DFT results

Formula, Space group, Functional, Result
MgAs (001), Pbca, r²SCAN, ionization potential (IP) 4.5 eV
tetragonal lanthanum orthoniobate, -, an estimate of Ce³⁺'s light (PBEsol ΔSCF and a learned potential's force constants), estimated Stokes shift for trivalent cerium 0.29 eV; estimated FWHM of each of the two Ce³⁺ emission bands at 300 K 247 meV